Relaxed structures from a DFT study of interstitial N in Nb2O5 (C2/c)

They can include metastable forms and reference structures, such as a clean host or a free molecule. Learned potentials proposed many of the starting structures, and made any amorphous part.

A periodic cell (NNb20O50, net moment 1 μB), relaxed in DD-RSH-CAM with forces of up to 0.15 eV/Å left:
71
Lattice="6.3972 -7.3394 0.0298 -7.8231 -2.4465 5.3619 -4.9713 -7.3394 -5.4214" pbc="T T T"
N 1.154 -13.925 -4.177
Nb -0.803 -13.449 -4.101
Nb -3.546 -11.016 -4.039
O -5.868 -7.58 -3.748
O -1.716 -10.099 -3.39
O -1.92 -15.028 -3.307
O 2.241 -11.973 -2.797
O -4.195 -9.537 -2.782
O -7.159 -10.003 -2.659
O -0.767 -12.511 -2.601
O -0.756 -7.577 -2.625
O -3.218 -11.883 -2.049
O 3.159 -9.466 -2.023
O -3.219 -7.009 -2.033
Nb -4.248 -13.383 -1.385
O -6.049 -12.787 -1.364
Nb -1.43 -10.939 -1.416
O 0.369 -10.378 -1.382
Nb -7.84 -8.504 -1.413
Nb 2.18 -10.983 -1.335
Nb -4.222 -8.514 -1.332
O -6.039 -7.945 -1.266
Nb -1.422 -6.106 -1.337
Nb 2.159 -6.084 -1.339
O 0.363 -5.48 -1.341
O -2.431 -14.328 -0.69
O -8.855 -11.895 -0.727
O -2.414 -9.445 -0.694
O 3.939 -7.018 -0.665
O -2.432 -4.589 -0.7
O -4.872 -14.894 -0.152
O -4.889 -10.038 -0.122
O 1.464 -7.599 -0.1
O -4.911 -5.15 -0.14
O 1.464 -2.677 -0.073
O -7.896 -9.534 0.041
O -1.49 -2.232 0.042
O -7.904 -14.375 0.06
O -1.442 -11.937 0.073
O -1.442 -7.084 0.126
O -10.334 -10.098 0.625
O -3.958 -2.777 0.645
O -3.938 -12.531 0.66
O -3.931 -7.653 0.66
O 2.412 -5.204 0.681
Nb -8.473 -6.053 1.235
O -6.744 -11.639 1.306
Nb -8.526 -11.033 1.275
Nb -4.936 -11.033 1.339
Nb -2.133 -8.597 1.349
Nb -11.065 -8.48 1.296
O -6.724 -6.729 1.31
Nb -4.912 -6.132 1.332
Nb -2.168 -3.677 1.312
O -0.373 -9.197 1.389
Nb 1.472 -8.572 1.378
O -0.365 -4.285 1.351
O -3.161 -10.104 2.015
O -9.456 -7.623 1.977
O -3.16 -5.201 1.996
O -5.646 -9.531 2.566
O 0.671 -7.048 2.603
O -5.64 -4.646 2.566
O -8.556 -5.111 2.729
O -2.187 -7.577 2.8
O -4.669 -7.017 3.35
O -4.701 -2.139 3.381
Nb -2.875 -10.98 3.997
Nb -2.874 -6.076 4.014
Nb -5.668 -3.641 4.024
O -1.09 -10.38 4.053

A periodic cell (NNb20O50, charge -1), relaxed in DD-RSH-CAM with forces of up to 0.50 eV/Å left:
71
Lattice="6.3972 -7.3394 0.0298 -7.8231 -2.4465 5.3619 -4.9713 -7.3394 -5.4214" pbc="T T T"
Nb -0.736 -13.436 -4.136
N -5.118 -6.816 -4.146
Nb -3.519 -11.025 -4.022
Nb -3.454 -6.066 -4.037
O -6.031 -7.654 -3.818
O -1.714 -10.1 -3.396
O -1.943 -14.989 -3.315
O 2.244 -11.933 -2.773
O -4.188 -9.528 -2.78
O -7.157 -9.986 -2.678
O -0.728 -12.524 -2.617
O -0.734 -7.581 -2.612
O -3.201 -11.896 -2.039
O 3.142 -9.436 -2.026
O -3.19 -7.004 -2.02
O -6.065 -12.733 -1.394
Nb -1.455 -10.986 -1.396
O 0.359 -10.38 -1.378
Nb -7.821 -8.487 -1.426
Nb -1.434 -6.086 -1.359
Nb -4.282 -13.43 -1.348
Nb 2.161 -10.947 -1.31
Nb -4.213 -8.512 -1.321
O -6.01 -7.922 -1.268
Nb 2.162 -6.079 -1.337
O 0.371 -5.473 -1.337
O -2.418 -14.327 -0.693
O -8.841 -11.91 -0.74
O -2.411 -9.449 -0.683
O 3.948 -7.014 -0.685
O -2.439 -4.583 -0.688
O -4.915 -14.811 -0.153
O -4.887 -10.023 -0.121
O 1.464 -7.596 -0.116
O -4.917 -5.134 -0.123
O 1.474 -2.697 -0.063
O -7.86 -9.519 0.016
O -1.492 -2.269 -0.001
O -7.843 -14.397 0.054
O -1.439 -11.956 0.079
O -1.445 -7.074 0.107
O -10.281 -10.118 0.609
O -3.932 -12.514 0.674
O -3.933 -7.637 0.666
O 2.444 -5.221 0.692
O -3.957 -2.762 0.651
O -6.749 -11.615 1.277
Nb -8.576 -11 1.272
Nb -4.963 -11.03 1.338
Nb -2.132 -8.591 1.334
O -6.732 -6.726 1.319
Nb -8.533 -6.128 1.269
Nb -4.939 -6.121 1.346
Nb -2.154 -3.682 1.307
O -0.37 -9.184 1.383
Nb 1.477 -8.547 1.381
O -0.351 -4.281 1.362
O -3.151 -10.09 2.013
O -9.448 -7.641 1.986
O -3.149 -5.195 2
O -5.644 -9.514 2.558
O 0.655 -7.049 2.602
O -5.625 -4.645 2.593
O -8.568 -5.117 2.728
O -2.18 -7.562 2.787
O -4.663 -7.013 3.357
O -4.696 -2.129 3.376
Nb -2.867 -10.985 3.978
O -1.078 -10.39 4.041
Nb -2.856 -6.065 4.001
Nb -5.654 -3.619 4.053

A periodic cell (NNb20O50, charge -2, net moment 1 μB), relaxed in DD-RSH-CAM with forces of up to 0.11 eV/Å left:
71
Lattice="6.3972 -7.3394 0.0298 -7.8231 -2.4465 5.3619 -4.9713 -7.3394 -5.4214" pbc="T T T"
Nb -0.62 -13.503 -4.095
Nb -3.523 -11.066 -4.001
O -5.267 -6.724 -4.027
O -1.722 -15.009 -3.393
O -1.751 -10.067 -3.399
O 2.182 -11.964 -2.77
O -4.246 -9.511 -2.813
O -0.732 -12.417 -2.683
O -7.201 -10.009 -2.621
O -0.767 -7.571 -2.612
O -3.241 -11.847 -2.028
O 3.105 -9.47 -1.988
O -3.245 -7.012 -1.984
O -6.027 -12.805 -1.383
Nb -4.283 -8.485 -1.375
O -6.077 -7.941 -1.358
Nb -1.51 -11.011 -1.345
Nb 2.117 -10.978 -1.301
O 0.333 -10.395 -1.347
Nb -7.959 -8.475 -1.341
Nb -1.455 -6.065 -1.33
Nb 2.203 -6.091 -1.286
O 0.361 -5.529 -1.292
Nb -4.149 -13.557 -1.228
O -1.931 -13.79 -0.954
O -8.836 -11.91 -0.726
O -2.453 -9.443 -0.695
O 3.948 -7.039 -0.661
O -2.469 -4.581 -0.619
N -9.526 -7.624 -0.165
O -5.407 -14.859 -0.146
O -4.936 -10.024 -0.102
O 1.462 -7.631 -0.084
O -4.949 -5.16 -0.091
O 1.477 -2.701 -0.054
O -7.943 -14.429 0.036
O -7.798 -9.578 0.047
O -1.498 -7.107 0.133
O -1.49 -2.212 0.088
O -1.457 -11.771 0.252
O -10.351 -10.077 0.62
O -3.967 -12.528 0.658
O -3.988 -7.661 0.688
O 2.382 -5.225 0.699
O -3.969 -2.785 0.674
Nb -8.564 -6.18 1.14
Nb -11.202 -8.42 1.235
O -6.766 -11.651 1.334
Nb -8.572 -11.023 1.296
Nb -2.147 -8.605 1.313
O -6.793 -6.766 1.315
Nb -4.987 -11.003 1.356
O -0.348 -9.171 1.392
Nb 1.479 -8.582 1.393
Nb -4.96 -6.16 1.372
O -0.373 -4.286 1.37
Nb -2.167 -3.673 1.356
O -3.18 -10.104 2.012
O -3.18 -5.219 2.036
O -9.603 -7.616 2.202
O -5.657 -9.536 2.594
O -5.67 -4.676 2.6
O 0.808 -7.113 2.664
O -8.658 -5.171 2.722
O -2.204 -7.587 2.771
O -4.701 -7.034 3.348
O -4.67 -2.177 3.356
Nb -2.848 -11.087 3.95
Nb -2.795 -6.06 4.005
O -7.472 -3.073 4.014
Nb -5.672 -3.688 4.074

A periodic cell (NNb20O50, charge -3), relaxed in DD-RSH-CAM with forces of up to 0.17 eV/Å left:
71
Lattice="6.3972 -7.3394 0.0298 -7.8231 -2.4465 5.3619 -4.9713 -7.3394 -5.4214" pbc="T T T"
Nb -0.534 -13.544 -4.176
O -5.25 -6.748 -4.089
Nb -3.548 -11.062 -4.024
O -1.712 -15.023 -3.351
O -1.775 -10.101 -3.397
O 2.224 -11.985 -2.804
O -4.284 -9.465 -2.838
O -0.697 -12.439 -2.74
O -7.203 -10.016 -2.621
O -0.774 -7.586 -2.634
O -3.35 -11.759 -2.079
O 3.063 -9.473 -1.974
O -3.218 -7.029 -1.989
O -6.039 -12.781 -1.399
O 0.284 -10.5 -1.368
Nb -4.232 -8.519 -1.364
Nb -1.551 -11.322 -1.321
Nb 2.067 -10.998 -1.336
Nb -7.927 -8.456 -1.292
O -6.093 -7.93 -1.322
Nb -1.463 -6.073 -1.319
Nb 2.194 -6.084 -1.27
O 0.349 -5.542 -1.276
Nb -4.117 -13.556 -1.177
O -2.02 -13.331 -0.962
O -8.85 -11.94 -0.736
O -2.517 -9.509 -0.652
O 3.917 -7.026 -0.634
O -2.471 -4.607 -0.615
O -5.366 -14.828 -0.174
O -4.991 -10.015 -0.082
N -9.453 -7.64 -0.071
O -4.939 -5.182 -0.113
O 1.446 -2.667 -0.069
O -7.934 -14.449 -0.008
O -7.783 -9.636 0.003
O 1.453 -7.623 -0.048
O -1.492 -7.153 0.126
O -1.518 -2.194 0.102
O -1.378 -11.642 0.459
O -10.329 -10.098 0.613
O -3.985 -12.493 0.687
O -4.001 -7.658 0.687
O 2.33 -5.195 0.67
O -3.99 -2.789 0.67
Nb -8.522 -6.103 1.087
Nb -11.003 -8.358 1.18
O -6.786 -11.691 1.345
Nb -8.598 -11.089 1.307
Nb -2.108 -8.674 1.271
O -6.795 -6.757 1.271
O -0.396 -4.281 1.34
Nb -2.179 -3.646 1.341
Nb -5.028 -10.982 1.384
O -0.321 -9.16 1.441
Nb 1.53 -8.568 1.43
Nb -4.935 -6.169 1.362
O -3.189 -5.225 2.028
O -3.213 -10.111 2.054
O -9.528 -7.577 2.233
O -5.702 -9.546 2.609
O -5.668 -4.669 2.584
O -2.228 -7.597 2.722
O 0.843 -7.098 2.707
O -8.659 -5.175 2.787
O -4.744 -7.047 3.326
O -4.658 -2.172 3.381
Nb -2.827 -11.121 3.916
O -1.077 -10.398 4.032
Nb -2.765 -6.073 3.954
Nb -5.666 -3.69 4.063

A periodic cell (NNb20O50, net moment 1 μB), relaxed in HSE06 with forces of up to 0.11 eV/Å left:
71
Lattice="6.3972 -7.3394 0.0298 -7.8231 -2.4465 5.3619 -4.9713 -7.3394 -5.4214" pbc="T T T"
O -5.318 -6.827 -4.085
Nb -3.525 -6.166 -4.054
Nb -0.716 -13.536 -4.026
Nb -3.532 -11.077 -4.045
O -1.76 -15.034 -3.377
O -1.701 -10.109 -3.415
O 2.172 -11.986 -2.826
O -4.225 -9.566 -2.808
O -7.165 -10.036 -2.655
O -0.654 -12.532 -2.578
O -0.742 -7.597 -2.575
O -3.051 -11.886 -2.108
O 3.163 -9.458 -2.009
O -3.236 -7.02 -2.021
O -5.504 -11.956 -1.698
Nb -1.465 -10.995 -1.368
Nb 2.128 -10.97 -1.36
O 0.37 -10.336 -1.389
Nb -7.82 -8.55 -1.403
O -6.033 -7.908 -1.382
Nb -1.476 -6.094 -1.355
Nb -4.173 -13.455 -1.331
Nb -4.234 -8.546 -1.349
Nb 2.073 -6.17 -1.275
O 0.328 -5.46 -1.345
N -6.133 -12.958 -1.241
O -2.416 -14.356 -0.687
O -8.854 -11.909 -0.718
O -2.439 -9.446 -0.679
O 3.934 -7.028 -0.665
O -2.468 -4.568 -0.696
O -4.968 -5.156 -0.176
O -4.906 -14.994 -0.144
O -4.921 -9.997 -0.08
O 1.422 -7.641 -0.094
O 1.485 -2.708 -0.092
O -7.906 -14.459 0.119
O -1.448 -11.963 0.125
O -7.843 -9.545 0.067
O -1.466 -7.072 0.131
O -1.49 -2.184 0.114
O -10.333 -10.137 0.644
O -3.939 -12.563 0.667
O -3.959 -7.651 0.676
O 2.434 -5.256 0.696
O -3.982 -2.798 0.664
O -0.361 -4.326 1.231
O -6.733 -11.678 1.305
Nb -8.548 -11.047 1.316
Nb -2.174 -8.597 1.34
O -6.761 -6.792 1.307
Nb -8.553 -6.156 1.316
Nb -4.98 -6.133 1.301
Nb -2.174 -3.727 1.307
Nb -4.952 -11.045 1.361
O -0.368 -9.234 1.381
Nb 1.426 -8.639 1.406
O -3.159 -10.118 2.018
O -9.554 -7.673 1.976
O -3.176 -5.234 2.004
O -5.682 -9.562 2.584
O 0.743 -7.05 2.579
O -5.656 -4.645 2.572
O -2.225 -7.612 2.818
O -8.559 -5.156 2.787
O -4.768 -7.045 3.353
O -4.681 -2.12 3.367
Nb -2.88 -10.976 4.032
Nb -3.143 -6.199 4.046
O -1.077 -10.34 4.057
Nb -5.695 -3.638 4.051

A periodic cell (NNb20O50, charge +5), relaxed in r2SCAN with forces of up to 1.59 eV/Å left:
71
Lattice="6.3972 -7.3394 0.0298 -7.8231 -2.4465 5.3619 -4.9713 -7.3394 -5.4214" pbc="T T T"
Nb -0.725 -13.695 -4.337
Nb -3.447 -11.134 -4.074
O -5.264 -6.832 -3.863
O -1.722 -15.021 -3.441
O -1.697 -10.201 -3.369
O 2.095 -12.006 -2.712
O -7.106 -10.044 -2.549
O -4.209 -9.569 -2.452
O -0.744 -7.611 -2.496
O -0.464 -12.732 -2.439
O -3.114 -11.958 -2.098
O 3.156 -9.375 -2.08
O -3.278 -6.909 -2.05
Nb -5.094 -6.44 -1.784
Nb -1.237 -11.238 -1.554
Nb -4.253 -13.434 -1.439
O -5.999 -12.63 -1.372
O 0.387 -10.222 -1.379
Nb -7.933 -8.637 -1.384
Nb 2.045 -6.143 -1.388
O 0.33 -5.331 -1.358
O -6.157 -7.839 -1.283
Nb -1.458 -6.081 -1.342
Nb 2.209 -10.82 -1.213
N -3.932 -9.732 -1.233
O -2.739 -9.611 -0.812
O -2.491 -14.331 -0.688
O -8.845 -11.861 -0.713
O 4.015 -6.989 -0.728
O -2.47 -4.522 -0.671
O -4.839 -9.998 -0.431
O -5.032 -14.937 -0.314
O 1.464 -7.669 -0.258
O -5.021 -5.259 -0.258
O 1.416 -2.678 -0.092
O -7.791 -14.371 0.246
O -1.407 -11.925 0.151
O -7.826 -9.512 0.202
O -1.459 -7.092 0.161
O -1.448 -2.159 0.154
O -3.962 -12.516 0.604
O -10.306 -10.12 0.641
O 2.484 -5.293 0.664
O -3.982 -2.834 0.68
O -3.95 -7.663 0.772
O -6.696 -11.721 1.246
O -0.433 -9.319 1.243
Nb -11.179 -8.519 1.188
Nb -8.441 -6.134 1.201
Nb -8.525 -11.045 1.346
Nb 1.307 -8.618 1.339
O -6.71 -6.87 1.332
Nb -4.92 -11.115 1.438
Nb -2.225 -8.514 1.412
O -0.297 -4.38 1.417
Nb -2.092 -3.711 1.355
Nb -4.887 -6.239 1.575
O -9.576 -7.644 1.916
O -3.158 -10.135 1.998
O -3.15 -5.234 2.031
O -5.699 -9.434 2.361
O 0.683 -7.052 2.425
O -5.726 -4.577 2.457
O -8.521 -5.186 2.808
O -2.113 -7.614 2.969
O -4.713 -2.069 3.322
O -4.668 -6.97 3.432
Nb -2.682 -11.044 3.962
Nb -5.65 -3.686 4.031
O -1.017 -10.187 4.131
Nb -2.782 -6.053 4.131

A periodic cell (NNb20O50, charge +3), relaxed in r2SCAN with forces of up to 1.22 eV/Å left:
71
Lattice="6.3972 -7.3394 0.0298 -7.8231 -2.4465 5.3619 -4.9713 -7.3394 -5.4214" pbc="T T T"
Nb -0.722 -13.497 -4.069
Nb -3.46 -10.975 -4.137
O -5.284 -6.875 -4.113
Nb -3.452 -6.613 -3.761
O -1.743 -15.022 -3.382
O -1.695 -10.163 -3.432
O 2.074 -11.933 -3.109
O -4.176 -9.376 -2.991
O -0.836 -7.583 -2.569
O -0.68 -12.508 -2.544
O -7.081 -10.057 -2.524
O -3.2 -11.828 -2.052
O 3.185 -9.495 -2.038
O -3.304 -6.968 -1.889
O 0.432 -10.261 -1.402
Nb -7.825 -8.53 -1.386
O -6.031 -7.809 -1.363
Nb -4.183 -13.258 -1.341
O -6.02 -12.715 -1.329
Nb -1.363 -10.982 -1.34
Nb -4.318 -8.683 -1.289
Nb -1.346 -6.053 -1.322
Nb 2.212 -6.053 -1.347
O 0.4 -5.337 -1.328
Nb 2.198 -10.812 -1.005
O -8.829 -11.86 -0.77
O -2.575 -14.38 -0.668
O -2.431 -9.462 -0.701
O 3.963 -7.006 -0.696
O -2.429 -4.521 -0.696
O -4.928 -5.23 -0.354
O -5.012 -10.182 -0.266
O 1.445 -2.763 -0.297
O 1.433 -7.604 -0.182
O -7.878 -14.398 0.107
O -1.374 -12.023 0.141
O -7.829 -9.506 0.15
O -1.387 -7.059 0.201
O -1.429 -2.194 0.179
O -5.164 -14.751 0.263
O -10.335 -10.213 0.522
O -3.84 -12.525 0.659
O -3.939 -7.754 0.663
O 2.47 -5.253 0.698
O -3.97 -2.771 0.708
N -5.697 -13.886 1.111
Nb -4.958 -6.181 1.236
Nb -8.472 -11.074 1.283
O -0.33 -9.359 1.323
Nb -2.101 -8.599 1.327
O -6.741 -6.911 1.277
Nb -8.532 -6.217 1.329
O -6.717 -11.669 1.437
Nb -4.905 -11.001 1.408
Nb 1.363 -8.436 1.432
O -0.269 -4.42 1.43
Nb -2.026 -3.731 1.384
O -3.142 -5.251 1.938
O -3.143 -10.15 2.019
O -9.654 -7.728 2.003
O -5.673 -4.612 2.326
O -5.657 -9.465 2.461
O 0.641 -7.059 2.618
O -8.501 -5.188 2.834
O -2.102 -7.62 2.864
O -4.65 -6.961 3.306
O -4.641 -2.096 3.336
Nb -5.629 -3.678 3.882
Nb -2.772 -10.976 4.037
O -1.014 -10.252 4.049
Nb -2.847 -6.081 3.978

A periodic cell (NNb20O50, charge +4, atomic moments summing to 0.8 μB), relaxed in r2SCAN with forces of up to 0.41 eV/Å left:
71
Lattice="6.3972 -7.3394 0.0298 -7.8231 -2.4465 5.3619 -4.9713 -7.3394 -5.4214" pbc="T T T"
Nb -3.47 -11.112 -4.124
O -5.296 -6.889 -4.051
Nb -3.533 -6.1 -4.102
Nb -0.664 -13.513 -4.036
O -1.677 -15.103 -3.396
O -1.872 -10.062 -3.383
O 2.118 -11.943 -2.888
O -4.574 -9.675 -2.642
O -0.747 -12.486 -2.536
O -0.661 -7.641 -2.531
O -6.734 -10.242 -2.303
O -3.212 -6.952 -2.094
O -3.243 -11.881 -2.05
O 3.103 -9.444 -2.029
N -5.497 -10.349 -1.867
Nb -4.271 -13.44 -1.421
O -6.039 -12.739 -1.388
Nb -1.523 -10.978 -1.352
O 0.294 -10.248 -1.392
O -6.022 -7.772 -1.394
Nb -1.277 -6.142 -1.423
Nb 2.208 -6.133 -1.406
Nb 1.996 -11.045 -1.307
Nb -7.869 -8.434 -1.344
O 0.427 -5.339 -1.322
Nb -4.186 -8.194 -1.121
O -2.442 -14.272 -0.675
O -8.859 -11.887 -0.711
O -2.573 -9.428 -0.668
O 3.956 -6.982 -0.701
O -2.397 -4.561 -0.72
O -5.257 -10.149 -0.583
O -4.958 -14.966 -0.273
O 1.451 -7.664 -0.257
O -4.95 -5.238 -0.221
O 1.412 -2.684 -0.159
O -1.474 -7.105 0.124
O -7.819 -14.424 0.154
O -1.441 -11.919 0.197
O -7.849 -9.47 0.163
O -1.42 -2.128 0.233
O -3.961 -12.561 0.643
O -10.332 -10.119 0.632
O -3.917 -2.838 0.636
O -4.023 -7.716 0.731
O 2.451 -5.272 0.654
Nb -2.131 -3.865 1.065
O -6.742 -11.777 1.259
Nb -8.546 -11.053 1.251
Nb 1.496 -8.595 1.308
O -6.777 -6.864 1.322
Nb -8.555 -6.119 1.338
O -0.362 -4.438 1.341
O -0.3 -9.345 1.371
Nb -2.064 -8.656 1.354
Nb -5.057 -6.06 1.452
Nb -4.966 -11.193 1.555
O -3.17 -10.158 1.984
O -9.554 -7.683 1.969
O -3.167 -5.196 2.013
O -5.679 -9.459 2.343
O 0.763 -7.091 2.477
O -5.747 -4.571 2.496
O -2.134 -7.61 2.848
O -8.566 -5.147 2.887
O -4.656 -6.973 3.341
O -4.5 -2.153 3.34
Nb -2.846 -6.113 4.034
Nb -2.766 -10.948 4.074
O -1.029 -10.18 4.093
Nb -5.646 -3.583 4.071

A periodic cell (NNb20O50, atomic moments summing to 0.8 μB), relaxed in r2SCAN with forces of up to 0.35 eV/Å left:
71
Lattice="6.3972 -7.3394 0.0298 -7.8231 -2.4465 5.3619 -4.9713 -7.3394 -5.4214" pbc="T T T"
Nb -3.542 -11.088 -4.056
O -5.319 -6.936 -4.08
Nb -3.54 -6.173 -4.081
Nb -0.701 -13.546 -3.997
O -1.777 -15.051 -3.38
O -1.717 -10.146 -3.419
O 2.143 -11.966 -2.903
O -4.264 -9.567 -2.866
O -7.157 -10.04 -2.599
O -0.606 -12.542 -2.494
O -0.704 -7.616 -2.511
O -3.048 -11.892 -2.106
O 3.173 -9.433 -1.996
O -3.23 -6.991 -2.021
O -5.515 -11.85 -1.678
Nb -4.187 -13.435 -1.361
Nb 2.119 -10.967 -1.377
O 0.365 -10.222 -1.394
Nb -7.81 -8.545 -1.381
Nb -4.249 -8.53 -1.366
O -6.036 -7.803 -1.394
O 0.329 -5.349 -1.352
Nb -1.433 -10.989 -1.35
Nb 2.063 -6.16 -1.29
Nb -1.453 -6.087 -1.348
N -6.159 -12.878 -1.238
O -2.433 -14.33 -0.694
O -8.853 -11.886 -0.726
O -2.442 -9.424 -0.687
O 3.929 -6.993 -0.669
O -2.476 -4.54 -0.705
O -5.004 -5.17 -0.25
O -4.942 -15.016 -0.226
O 1.376 -7.657 -0.154
O 1.446 -2.73 -0.161
O -4.955 -9.983 -0.121
O -7.802 -9.529 0.145
O -7.846 -14.446 0.21
O -1.411 -11.948 0.198
O -1.423 -7.061 0.194
O -1.449 -2.172 0.186
O -3.934 -12.588 0.666
O -10.323 -10.168 0.65
O -3.945 -7.673 0.677
O 2.456 -5.283 0.7
O -3.977 -2.826 0.663
O -0.365 -4.439 1.238
O -6.731 -11.786 1.288
Nb -8.529 -11.065 1.325
Nb -2.16 -8.606 1.344
O -6.764 -6.893 1.292
Nb -8.542 -6.164 1.329
Nb -4.995 -6.138 1.287
Nb -2.163 -3.745 1.318
Nb -4.959 -11.053 1.357
O -0.374 -9.345 1.38
Nb 1.41 -8.653 1.396
O -3.163 -10.144 2.017
O -9.564 -7.704 1.968
O -3.184 -5.268 1.997
O -5.727 -9.555 2.522
O 0.693 -7.031 2.503
O -5.689 -4.622 2.495
O -2.189 -7.633 2.889
O -8.525 -5.168 2.855
O -4.784 -7.016 3.343
O -4.68 -2.084 3.379
Nb -5.695 -3.636 4.039
Nb -2.855 -10.965 4.054
O -1.069 -10.24 4.067
Nb -3.116 -6.225 4.071
